Within GGA-PBEsol, Bi₄SrBaO₁₂ (P2/m) (remark: doubtful) is found to have a hole mass (harmonic mean over directions) of 4.737 m_e.

PbSi₃Ge₄ (Pmm2) was studied in GGA-PBEsol (remark: doubtful), where its density of states within about 0.2 eV of the Fermi level equals 0.067 states/eV per atom.

gold (Au) was studied in GGA-PBE, where its density of states within about 0.2 eV of the Fermi level equals 0.293 states/eV per atom and its mean Fermi velocity equals 13.28 10⁵ m/s.

CuNiCo (P3m1) was studied in PET-OMat-S (machine-learned potential), where its lowest optical phonon at the zone centre (negative if imaginary) equals 108.1 cm⁻¹.

GeSi2O6 (C222) (+1.5% biaxial strain in the (001) plane) was studied in GGA-PBEsol, where its longest distance from O to its first shell of neighbours equals 1.734 Å and its strain normal to the (001) plane equals -1.893 %.

Within HSE, Pb3Nb2O8 (C2) is found to have a theoretical band gap of 4.08 eV. In the lab, Pb3Nb2O8 (phase not stated) shows a band gap of 2.72 eV.

Co₂FeMn (Cmm2) was studied in PET-OMat-S (machine-learned potential), where its volume equals 11.3 Å³ per atom.

Within GGA-PBEsol, AgCuO (Cmme) (+2% uniaxial strain along [001]) (remark: doubtful) is found to have a lattice constant b of 7.478 Å and a lattice constant c of 3.996 Å.

Within MACE-MPA-0 (machine-learned potential), Bi₂ZnGeO₆ (R3) is found to have a formation energy of -1.52 eV per atom.

Within DFT-LDA, monoclinic AlGaO₃ is found to have a shortest distance from Al to its first shell of neighbours of 1.841 Å and a longest distance from Al to its first shell of neighbours of 1.987 Å.

Within GGA-PBEsol, ZnCd₂Te₃ (Cmc2₁) (+1% biaxial strain in the (010) plane) is found to have a hole mass (harmonic mean over directions) of 0.173 m_e, an energy relative to the unstrained cell of 1.205 meV/atom and a mean in-plane stress, positive in tension of 0.692 GPa.

FeMo (P4/mmm) was studied in GGA-PBEsol, where its magnetic moment equals 0.95 μB per atom.

Zn₂NiMnTe₄ (Pmm2) (+1% biaxial strain in the (001) plane) was studied in GGA-PBEsol (remark: doubtful), where its largest spin moment on one atom equals 3.926 μB.

L12 NiFe₃ was studied in GGA-PBEsol, where its density of states within about 0.2 eV of the Fermi level equals 1.415 states/eV per atom, its mean Fermi velocity equals 2.595 10⁵ m/s, its Drude plasma energy (mean over directions) equals 5.854 eV and its resistivity times mean free path, ρλ (mean over directions) equals 5.562 10⁻¹⁶ Ω m².

Within GGA-PBEsol, ordered Si₂.₅Ge₀.₅C₂ (Imm2) (-1% uniaxial strain along [010]) is found to have a density of states within about 0.2 eV of the Fermi level of 0.091 states/eV per atom, an energy relative to the unstrained cell of 1.024 meV/atom and a uniaxial stress, positive in tension of -2.527 GPa.

ScInAlN3 (I4mm) (+1% uniaxial strain along [110]) was studied in PET-OMAD-S (machine-learned potential), where its energy relative to the unstrained cell equals 0.909 meV/atom and its uniaxial stress, positive in tension equals 2.534 GPa.

Within WC, Al₂InSc₃N₆ (C2) (remark: doubtful: it includes the strain energy of another functional's geometry) is found to have a formation energy of -1.35 eV per atom.

Within r²SCAN, Sn₂PbSrO₆ (P4/mmm) (on the lattice of SrCaSn2O6) is found to have a theoretical smallest direct gap of 3.466 eV.

Within WC, HfAl₂PbO₆ (Imm2) is found to have a hole mass (harmonic mean over directions) of 1.272 m_e.

Within r²SCAN, ZrHf₂SiO₈ (R3m) is found to have a volume of 10.1 Å³ per atom.

AuPdCoFe (Pmmm) was studied in SevenNet-l3i5 (machine-learned potential), where its lowest optical phonon at the zone centre (negative if imaginary) equals -102.6 cm⁻¹.

A sheet of As2Se3 (+2.4% biaxial strain in its plane) was studied in HSE06@PBE, where its theoretical smallest direct gap equals 2.481 eV.

ordered Mg₀.₅Zn₀.₅O (R3̄m) (-4.5% biaxial strain in the (0001) plane) was studied in SevenNet-0 (machine-learned potential), where its volume equals 9.3 Å³ per atom.

Zr₂SiPb (Pmn2₁) was studied in PET-MAD-S 1.6 (machine-learned potential) (remark: without LO-TO splitting), where its highest zone-center phonon equals 344 cm⁻¹.

Within DFT-LDA, h-boron nitride (P6₃/mmc) is found to have a theoretical smallest direct gap of 3.406 eV. Experiment gives BN (hexagonal (layered), P63/mmc) a smallest direct gap of 6.42 eV (film, 300 K, photocurrent excitation spectroscopy).

ScLiS₂ (P6̄m2) was studied in DFT-LDA, where its theoretical smallest direct gap equals 0.812 eV.

Within GGA-PBE, MnHgTe₂ (Pmmm) is found to have a theoretical band gap of 0.00 eV.

yttrium monosilicide (YSi) (Pm3̄m) was studied in SevenNet-0 (machine-learned potential), where its volume equals 22.4 Å³ per atom.

CsAlSiO4 (Pnc2) was studied in GGA-PBEsol, where its theoretical band gap equals 3.82 eV.

Within CHGNet 0.3.0 (machine-learned potential), CoRh (R3̄m) (-3% biaxial strain in the (0001) plane) is found to have an energy relative to the unstrained cell of 31.48 meV/atom and a mean in-plane stress, positive in tension of -14.78 GPa.

Within GGA-PBE, half-Heusler BiPdYb is found to have a density of 10.55 g/cm³, a mean distance to the nearest neighbour of 2.923 Å, a lattice constant a of 6.749 Å and a mean distance from the Yb site to its 4 nearest neighbours of 2.923 Å. Experimentally, it has a = 6.59 Å (MgAgAs type).

Within GGA-PBEsol, ordered Cd₀.₅Zn₀.₅S (P3m1) is found to have a theoretical smallest direct gap of 1.298 eV.